First-principles data

MgAl<sub>2</sub>Te<sub>4</sub> [I-4, tetragonal] / r2SCAN+rVV10 / formation energy per atom: -0.69 eV atom⁻¹
1T-zirconium ditelluride [P-3m1, trigonal] / r2SCAN+rVV10 / crystal density: 6.20 g/cm^3 / energy above the lowest-energy combination of other phases: -72 meV atom⁻¹ / cohesive energy E<sub>c</sub>: 4.72 eV atom⁻¹ / DOS at the Fermi level: 0.20 per eV per atom [experimental value: density = 6.38 g/cm³, cohesive energy = 4.58 eV per atom (heats of formation)]
germanium monosulfide (GeS) [I4/m, tetragonal] / r2SCAN+rVV10 / V/N: 22.8 Å3/atom [experimental value: GeS (Pnma): volume = 20.54 Å³/atom (diffraction)]
Y<sub>2</sub>TeO<sub>6</sub> [P321, trigonal] / hybrid DFT (HSE06) / V/N: 13.6 Å3/atom [experimental value: Y2TeO6 (P212121): volume = 13.08 Å³/atom (293 K, diffraction)]
NaMoSeS [P-1, triclinic] / DFT (r2SCAN) / calculated smallest direct band-gap energy E<sub>g</sub>,dir: 0.83 eV / calculated E<sub>g</sub> (with SOC): 0.82 eV
Ba<sub>2</sub>Ca<sub>2</sub>MgSi<sub>2</sub>N<sub>6</sub> [C2/c, monoclinic] / DFT (r2SCAN) / crystal density: 4.33 g/cm^3 / cohesive energy E<sub>c</sub>: 4.91 eV atom⁻¹
c-zirconium(IV) nitride [I-43d, cubic], ion: Cu, by: interstitial, directions: 1 / a learned potential (on structures that it relaxed and DFT didn't) / MLIP migration barrier of interstitial Cu along the lowest-energy path: 1.68 eV
Sc<sub>2</sub>HfN<sub>3</sub> [P-3m1, trigonal] / DFT (r2SCAN) / formation energy per atom: -2.12 eV atom⁻¹
GaAlTe<sub>2</sub> [R3m, rhombohedral] / r2SCAN+rVV10 / crystal density: 4.76 g/cm^3 / energy above the lowest-energy combination of other phases: 1 meV atom⁻¹ / cohesive energy E<sub>c</sub>: 3.38 eV atom⁻¹
NaIr<sub>5</sub>P<sub>3</sub> [P4/nmm, tetragonal] / DFT (r2SCAN) / V/N: 15.3 Å3/atom
Cs2AgVTe4 [Fddd] / r2SCAN+rVV10 / crystal density: 5.02 g/cm^3 / cohesive energy E<sub>c</sub>: 3.21 eV atom⁻¹
Mg<sub>3</sub>Ga<sub>2</sub>W<sub>4</sub>O<sub>18</sub> [P321, trigonal], treated as non-magnetic / DFT (r2SCAN) / formation energy per atom: -2.40 eV atom⁻¹